{"compound": "SrSn2P2", "space_group": "R-3m", "method": "r2SCAN", "total magnetic moment per atom [μB per atom]": 0.00}
{"compound": "Li₂MnTeO₆", "space_group": "P-31c, No. 163", "method": "PBE", "mean atomic volume [A^3/atom]": 10.8}
{"compound": "Ge₂SiO₆", "space_group": "Cmc2₁, No. 36", "method": "r²SCAN+rVV10", "calculated E_g (direct) [eV]": 3.33}
{"compound": "sodium iron hydride Na₂FeH₅", "space_group": "Cm, No. 8", "method": "r2SCAN", "ΔE_f [eV/atom]": -0.13}
{"compound": "TiGeO₄", "space_group": "Cmmm, No. 65", "method": "HSE06", "calculated E_gap [eV]": 2.90}
{"compound": "tantalum niobium nitride Ta₂NbN₃", "space_group": "P-62m, No. 189", "method": "r2SCAN", "mean atomic volume [A^3/atom]": 11.4}
{"compound": "As2S3", "space_group": "R3c", "method": "r²SCAN+rVV10", "total magnetic moment per atom [μB per atom]": 0.00}
{"compound": "intermetallic Ti₃NbCo₂", "space_group": "Fmm2, No. 42", "method": "PBE", "density ρ [g/cm3]": 6.56, "energy relative to competing phases [meV/atom]": 42, "cohesive energy (E_coh) [eV/atom]": 5.72, "D(E_F) [per eV per atom]": 1.63}
{"compound": "Sr3Mn2Re2O12", "space_group": "P21", "method": "r²SCAN+U", "mean atomic volume [A^3/atom]": 13.3}
{"compound": "intermetallic KDyPt₄", "space_group": "F-43m, No. 216", "method": "PBE", "density ρ [g/cm3]": 14.06, "energy relative to competing phases [meV/atom]": 69, "D(E_F) [per eV per atom]": 0.88}
{"compound": "lanthanum gold arsenide LaAuAs₂", "space_group": "P4/nmm, No. 129", "method": "PBE", "total magnetic moment per atom [μB per atom]": 0.00}
{"compound": "Ho₂HfO₄Br₂", "space_group": "Ccce, No. 68", "method": "PBE", "remark": "4f moments left out", "total magnetic moment per atom [μB per atom]": 0.00}
{"compound": "copper titanium fluoride Cu₂TiF₇", "space_group": "P2₁, No. 4", "method": "r²SCAN+U", "total magnetic moment per atom [μB per atom]": 0.10}
{"compound": "minrecordite CaZn(CO₃)₂", "method": "G0W0 from r²SCAN", "minimum direct gap from r²SCAN-based G₀W₀ [eV]": 8.53, "E_g,dir − E_g (G0W0 on r2SCAN) [eV]": 1.00}
{"compound": "sodium lanthanum hafnium oxide NaLaHf₂O₆", "space_group": "R3, No. 146", "method": "r²SCAN+rVV10", "mean atomic volume [A^3/atom]": 13.2}
{"compound": "SrCdSbH", "space_group": "P4/nmm, No. 129", "method": "DD-r²SCANH with spin-orbit coupling", "difference between the lowest direct and fundamental band gaps (E_dir − E_g) in DD-r2SCANH [eV]": 0.00}
{"compound": "CaSe·2H₂O", "space_group": "P4mm, No. 99", "system": "compare: mixture", "method": "PBEsol", "volume calculated with the PBEsol functional [A^3/atom]": 10.90, "energy of formation ΔE_f (GGA-PBEsol) [eV/atom]": -1.297}
{"compound": "barium nickel rhenium oxide Ba₄NiRe₂O₁₂", "space_group": "R3m, No. 160", "method": "r²SCAN+U", "ΔE_f [eV/atom]": -2.54}
{"compound": "TlScTe2", "space_group": "I4/mcm", "method": "r²SCAN+rVV10", "density ρ [g/cm3]": 6.27, "cohesive energy (E_coh) [eV/atom]": 3.80}
{"compound": "beta-SrHfS₃", "method": "r2SCAN", "total magnetic moment per atom [μB per atom]": 0.00}
{"compound": "NaOH", "space_group": "Cm, No. 8", "method": "r²SCAN+rVV10", "mean atomic volume [A^3/atom]": 9.6, "experimental value": "NaOH (P21/m): volume 10.98 Å³/atom (diffraction)"}
{"compound": "Cu₃Cd(OH)₆Cl₂", "space_group": "R-3m, No. 166", "method": "constrained RPA (on PBEsol's bands without spin)", "Hubbard parameter U of the frontier d bands in the constrained random-phase approximation [eV]": 2.7, "cRPA U/W ratio of the frontier d bands": 2.21, "interionic electron-transfer cost normalised to the hopping-induced spread of the orbitals": 1.94}
{"compound": "KAl(SO₄)₂", "space_group": "P-3, No. 147", "method": "HSE06", "calculated E_g (direct) [eV]": 8.07, "density ρ [g/cm3]": 2.68, "energy relative to competing phases [meV/atom]": -35, "experimental value": "KAl(SO4)2 (P321): density 2.75 g/cm³"}
{"compound": "SBr₂", "space_group": "Aea2, No. 41", "method": "r²SCAN+rVV10", "ΔE_f [eV/atom]": 0.09}